Calculated properties

Within MEAM (force field), zinc blende aluminum nitride (+1.5% isotropic strain within the (001) plane) is found to have a volume of 10.5 Å³/atom. As measured, unstrained AlN (P63mc) has a volume of 10.43 Å³/atom (diffraction).

Within LDA, intermetallic LuCuGa (P63/mmc, No. 194) is found to have a volume of 16.9 Å³/atom.

Zn3HgS2Se2 (R3m) was studied in r²SCAN, where its volume equals 22.7 Å³/atom.

Within N12, TiHfTaGe6 (P2) (at 4.5 GPa) is found to have a volume of 15.4 Å³/atom.